Calculated properties

compound & space group & system & experiment & theory & remark & result \\
\hline
lead selenide (PbSe) & - & atomically thin sheet, +1% in-plane uniaxial strain perpendicular to the shortest lattice vector & - & PET-OMat-S (machine-learned potential) & - & minimum optical phonon frequency ω$_{min}$ at the Γ point (imaginary modes negative) 19.22 cm-1 \\
Cd$_4$S$_2$SeTe & Cm & - & - & r²SCAN & - & conduction-band effective mass 0.12 m_0 \\
VReS2Te2 & P-6m2 & in the unit cell of MoReS2Te2 & - & r²SCAN+D3(BJ) & - & net magnetization 0.2 μB/atom \\
yttrium oxyselenide (Y$_2$O$_2$Se) & P-3m1 & under uniaxial strain of -1% in the [0001] direction & - & GGA-PBEsol & - & harmonic average of the effective mass of holes over crystal directions 0.638 m_0; ΔE vs. the undeformed cell 0.883 meV per atom; applied uniaxial stress (σ > 0 for tension) -1.680 GPa \\
CsCl-type ZrRu & - & - & volume 17.21 Å³/atom (diffraction) & GGA-PBE & - & volume per atom 17 Å³ per atom \\
Y$_2$FeCo$_3$B$_4$ & C222 & under uniaxial strain of +3.6% in the [001] direction & - & vdW-DF & - & volume per atom 13 Å³ per atom \\
WMo$_2$Si$_6$ & C222 & ε$_{biax}$ = -1.5% in the (001) plane & - & GGA-PBE & - & ΔE vs. the undeformed cell 8.248 meV per atom; mean in-plane normal stress in the tension-positive convention -6.599 GPa \\
CdZn5S3Se3 & P3m1 & +1.5% shear strain between [1-100] and [11-20] & - & Stillinger-Weber (force field) & - & ΔE vs. the undeformed cell 0.531 meV per atom; τ 0.498 GPa \\
Ge$_2$SSe & R-3m & - & - & MACE-MPA-0 (machine-learned potential) & - & volume per atom 21 Å³ per atom \\
Hg2AsI & R3m & - & - & PBE+D3(BJ) & - & DOS near E$_F$ (about ±0.2 eV) 0.085 states/eV per atom \\
Hf$_3$ZrS$_8$ & P-4m2 & pressure: 12 GPa & - & PET-MAD-S 1.6 (machine-learned potential) & - & volume per atom 19 Å³ per atom \\
HfSnS$_4$ & P-4m2 & pressure: 6 GPa & - & r²SCAN+rVV10 & - & DOS near E$_F$ (about ±0.2 eV) 0.059 states/eV per atom \\
Hf$_2$Si$_3$C$_3$Sn$_2$ & R3m & - & - & rev-vdW-DF2 & - & ρ$_{calc}$ 7.180 g/cm^3; mean nearest-neighbour distance 2.131 Å; lattice parameter a 3.206 Å; c 55.72 Å; mean radius of the first coordination shell around the hafnium site 2.784 Å \\
Y$_4$HfZrO$_{10}$ & Amm2 & ε$_{biax}$ = +2.25% in the (100) plane & - & GGA-PBE & - & distance from yttrium to the furthest atom in its first coordination sphere 2.450 Å; lattice strain perpendicular to the (100) planes -1.422 % \\
SiSn & Pmma & - & - & r²SCAN & doubtful: the k-mesh, or the interpolation on it, may be too coarse & DOS near E$_F$ (about ±0.2 eV) 0.354 states/eV per atom; mean Fermi speed 10.69 10⁵ m/s \\
BaZrO3 & I4/m & - & - & SCAN & - & conduction-band effective mass 1.73 m_0 \\